{"compound": "hexagonal Nb4TiC3", "space_group": "P63/mmc", "system": "at 16 GPa", "method": "GAM", "DOS near E_F (about ±0.4 eV) [states/eV per atom]": 0.657}
{"compound": "orthorhombic NbIrSi", "space_group": "Pnma", "method": "HSE06", "DOS near E_F (about ±0.4 eV) [states/eV per atom]": 0.207, "Hill shear modulus [GPa]": 143.7, "Hill-averaged Young's modulus [GPa]": 366.9, "Hill-averaged Poisson ratio": 0.276, "polycrystalline longitudinal elastic wave velocity v_l [km s⁻¹]": 6.262, "shear sound speed (polycrystalline) [km s⁻¹]": 3.482}
{"compound": "hexagonal FeCo5Ge3", "space_group": "P63/mcm", "method": "EV93", "DOS near E_F (about ±0.4 eV) [states/eV per atom]": 0.940, "spin polarization ratio near the Fermi energy [%]": -30.56, "largest local magnetic moment (spin contribution) [μ_B]": 2.517}
{"compound": "rhombohedral Cs4CrGeBr12", "space_group": "R-3m", "system": "+3% uniaxial strain along [0001]", "method": "LDA", "DOS near E_F (about ±0.4 eV) [states/eV per atom]": 0.766, "spin polarization ratio near the Fermi energy [%]": 29.34, "largest local magnetic moment (spin contribution) [μ_B]": 2.356}
{"compound": "hexagonal Ga6IrTeSe", "space_group": "P-62m", "method": "PBEsol", "remark": "doubtful", "DOS near E_F (about ±0.4 eV) [states/eV per atom]": 0.318}
{"compound": "trigonal In3AsSb2", "space_group": "P-3m1", "system": "+0.8% uniaxial strain along [0001]", "method": "OFR2", "DOS near E_F (about ±0.4 eV) [states/eV per atom]": 0.530}
{"compound": "monoclinic Lu6Se5", "space_group": "C2/m", "system": "on the lattice of Sc6Se5", "method": "AM05", "DOS near E_F (about ±0.4 eV) [states/eV per atom]": 0.476}
{"compound": "tetragonal ScCoC", "space_group": "P42/mmc", "system": "spins alternating (100) planes", "method": "LDA", "DOS near E_F (about ±0.4 eV) [states/eV per atom]": 0.687}
{"compound": "tetragonal V2Ru4ZnSi", "space_group": "P4/nmm", "system": "+4.5% biaxial strain in the (100) plane", "method": "SG4", "DOS near E_F (about ±0.4 eV) [states/eV per atom]": 0.425}
{"compound": "monoclinic TaNb2Mo8", "space_group": "C2/m", "system": "+1% biaxial strain in the (001) plane", "method": "PBEsol", "DOS near E_F (about ±0.4 eV) [states/eV per atom]": 0.532, "E_strain [meV atom⁻¹]": 3.474, "half-trace of the in-plane stress tensor (compression negative) [GPa]": 3.539}
{"compound": "Ti2FePd9", "space_group": "P4/mmm", "system": "+1.5% shear strain between [001] and [100]", "method": "PBEsol", "DOS near E_F (about ±0.4 eV) [states/eV per atom]": 0.623, "spin polarization ratio near the Fermi energy [%]": -26.69, "largest local magnetic moment (spin contribution) [μ_B]": 3.422, "E_strain [meV atom⁻¹]": 1.253, "shearing stress (τ) [GPa]": 1.861}
{"compound": "cubic Mo2AuSe4", "space_group": "Fd-3m", "system": "on the lattice of Cr2AuSe4", "method": "LDA", "DOS near E_F (about ±0.4 eV) [states/eV per atom]": 1.038, "spin polarization ratio near the Fermi energy [%]": 6.93, "largest local magnetic moment (spin contribution) [μ_B]": 0.261}
{"compound": "orthorhombic Cu3AsSe4", "space_group": "Pmn21", "method": "PBEsol", "DOS near E_F (about ±0.4 eV) [states/eV per atom]": 0.385}
{"compound": "rhombohedral TaMo3O8", "space_group": "R-3", "method": "r²SCAN", "DOS near E_F (about ±0.4 eV) [states/eV per atom]": 0.254, "spin polarization ratio near the Fermi energy [%]": 99.30}
{"compound": "orthorhombic Ta3W2Mo", "space_group": "Cmmm", "system": "+0.5% biaxial strain in the (100) plane", "method": "r²SCAN", "DOS near E_F (about ±0.4 eV) [states/eV per atom]": 0.756, "half-trace of the in-plane stress tensor (compression negative) [GPa]": 1.189}
{"compound": "monoclinic FeInO4", "space_group": "P21/c", "method": "PBEsol", "DOS near E_F (about ±0.4 eV) [states/eV per atom]": 0.303, "spin polarization ratio near the Fermi energy [%]": -12.61, "largest local magnetic moment (spin contribution) [μ_B]": 2.148}
{"compound": "tetragonal Ta4FeP", "space_group": "P4/mcc", "system": "-2.4% biaxial strain in the (001) plane", "method": "PBEsol", "DOS near E_F (about ±0.4 eV) [states/eV per atom]": 0.836, "E_strain [meV atom⁻¹]": 24.60, "half-trace of the in-plane stress tensor (compression negative) [GPa]": -10.52}
{"compound": "TiTa2Mo", "space_group": "Pm-3m", "method": "r²SCAN", "DOS near E_F (about ±0.4 eV) [states/eV per atom]": 1.301, "total energy with respect to the Fm-3m-ordered phase [meV atom⁻¹]": -7.062}
{"compound": "monoclinic NiPt", "space_group": "P2/m", "system": "+1% uniaxial strain along [001]", "method": "vdW-DF2", "DOS near E_F (about ±0.4 eV) [states/eV per atom]": 1.503, "spin polarization ratio near the Fermi energy [%]": -32.85, "largest local magnetic moment (spin contribution) [μ_B]": 0.659, "observed": "unstrained Ni0.5Pt0.5 (alloy, Fm-3m): ordered moment 0.28 μB (for Ni, magnetic diffuse neutron scattering)"}
{"compound": "tetragonal Ca2V2Ni11Pd", "space_group": "I4/mmm", "system": "at 6 GPa", "method": "TM", "DOS near E_F (about ±0.4 eV) [states/eV per atom]": 0.836}
{"compound": "tetragonal Pd15AgSn4", "space_group": "P4/mmm", "method": "SG4", "DOS near E_F (about ±0.4 eV) [states/eV per atom]": 0.644}
{"compound": "TaNbZr2Ti4As4", "space_group": "Amm2", "method": "r²SCAN", "DOS near E_F (about ±0.4 eV) [states/eV per atom]": 0.612}
{"compound": "monoclinic Y5Ge2O12", "space_group": "C2/m", "method": "MS-B86bl", "DOS near E_F (about ±0.4 eV) [states/eV per atom]": 0.648}
{"compound": "orthorhombic Pd5Bi", "space_group": "Cmme", "method": "vdW-DF3-opt1", "DOS near E_F (about ±0.4 eV) [states/eV per atom]": 0.822}
{"compound": "rhombohedral Ba2SrRu3O9", "space_group": "R-3m", "system": "at 6 GPa", "method": "rSCAN", "DOS near E_F (about ±0.4 eV) [states/eV per atom]": 0.579}
{"compound": "monoclinic VMo3S7Se", "space_group": "Cm", "method": "optB88-vdW", "DOS near E_F (about ±0.4 eV) [states/eV per atom]": 0.310}
{"compound": "monoclinic ordered Mo0.5W2.5Ir2Ni", "space_group": "Cm", "system": "+2.4% biaxial strain in the (001) plane, other dimensions held", "method": "SOGGA", "DOS near E_F (about ±0.4 eV) [states/eV per atom]": 0.811}
{"compound": "tetragonal Ni12In3Sn", "space_group": "P4/mmm", "method": "vdW-DF2", "DOS near E_F (about ±0.4 eV) [states/eV per atom]": 1.180, "largest local magnetic moment (spin contribution) [μ_B]": 0.000}
{"compound": "orthorhombic Mn2IrCo2PdAl2", "space_group": "Imma", "method": "r²SCAN", "DOS near E_F (about ±0.4 eV) [states/eV per atom]": 0.382, "spin polarization ratio near the Fermi energy [%]": 24.41, "largest local magnetic moment (spin contribution) [μ_B]": 3.531}
{"compound": "rhombohedral Zr2WHf2C5", "space_group": "R-3m", "method": "r2SCAN+SOC", "DOS near E_F (about ±0.4 eV) [states/eV per atom]": 0.199}
{"compound": "MnFe14Si", "space_group": "Cmmm", "system": "+1.5% uniaxial strain along [100]", "method": "r²SCAN", "DOS near E_F (about ±0.4 eV) [states/eV per atom]": 0.686, "spin polarization ratio near the Fermi energy [%]": -8.07, "largest local magnetic moment (spin contribution) [μ_B]": 2.558}
{"compound": "Fe5Si7", "space_group": "I4mm", "method": "PBEsol", "DOS near E_F (about ±0.4 eV) [states/eV per atom]": 0.819, "spin polarization ratio near the Fermi energy [%]": -16.71, "largest local magnetic moment (spin contribution) [μ_B]": 0.395}